{"formula": "monoclinic Ni₃AgSn₃", "sg": "Cm, monoclinic", "case": "(010) facet, d_slab = 4.1 Å", "xc": "PBEsol", "calculated energy band gap [eV]": 0.0}
{"formula": "BaMgBiF", "sg": "P4/nmm", "case": "(100) surface, 13.9 Å film", "measured": "bulk BaMgBiF (LaOAgS-type (1111) tetragonal, P4/nmm): band gap = 0.9 eV (powder, diffuse reflectance)", "xc": "HSE06", "calculated energy band gap [eV]": 1.3}
{"formula": "tetragonal SrRu₂GeAs", "sg": "I4mm, tetragonal", "case": "(100) facet, d_slab = 4.2 Å", "xc": "HSE06", "calculated energy band gap [eV]": 0.0}
{"formula": "Janus SnSSe", "case": "free-standing 2D crystal, 3L", "measured": "SnSSe (alloy, P-3m1): band gap = 1.59 eV (nanostructure, diffuse reflectance)", "xc": "r2SCAN+D3(BJ)", "calculated energy band gap [eV]": 0.9}
{"formula": "tetragonal ordered Ge₀.₃₇₅Si₀.₆₂₅", "sg": "I-42m, tetragonal", "xc": "HSE12", "calculated energy band gap [eV]": 1.3}
{"formula": "tetragonal La₃Ti₂N₆", "sg": "I4/mmm, tetragonal", "xc": "r²SCAN", "calculated energy band gap [eV]": 0.0}
{"formula": "LaOs2Ga2C", "sg": "P4/mmm", "xc": "HSE06", "calculated energy band gap [eV]": 0.0}
{"formula": "monoclinic TiCr₂Te₂S₄", "sg": "Cm, monoclinic", "xc": "HSE06", "calculated energy band gap [eV]": 0.0}
{"formula": "orthorhombic TiMo", "sg": "Pmmn, orthorhombic", "case": "(010) facet, d_slab = 7.9 Å", "xc": "PBEsol", "calculated energy band gap [eV]": 0.0}
{"formula": "tetragonal Co₄ZnGa₃", "sg": "P4/mmm, tetragonal", "case": "(110) facet, d_slab = 8.0 Å", "xc": "HSE06", "calculated energy band gap [eV]": 0.0}
{"formula": "orthorhombic Cd₂HgS₃", "sg": "Cmc2₁, orthorhombic", "case": "(010) facet, d_slab = 10.8 Å", "xc": "N12-SX", "calculated energy band gap [eV]": 2.1}
{"formula": "triclinic CsLiCdO₂", "sg": "P-1, triclinic", "case": "(010) facet, d_slab = 16.9 Å", "xc": "HSEsol", "calculated energy band gap [eV]": 2.6}
{"formula": "monoclinic ordered GaSe₀.₅S₀.₅", "sg": "P2/m, monoclinic", "case": "free-standing 2D crystal, 2L", "xc": "HSE06+D3(BJ)", "calculated energy band gap [eV]": 2.6}
{"formula": "CsKNa2Se2", "sg": "P4mm", "xc": "rSCAN", "calculated energy band gap [eV]": 2.4}
{"formula": "monoclinic PtNi₆Zn₂", "sg": "C2/m, monoclinic", "case": "(100) facet, d_slab = 7.6 Å", "xc": "HISS", "calculated energy band gap [eV]": 0.0}
{"formula": "Ti₂GaN", "case": "(11-20) surface slab, thickness t ≈ 9 Å (ordered-cell indices), Hf substitution at the outermost Ti sites", "xc": "HSEsol", "calculated energy band gap [eV]": 0.0}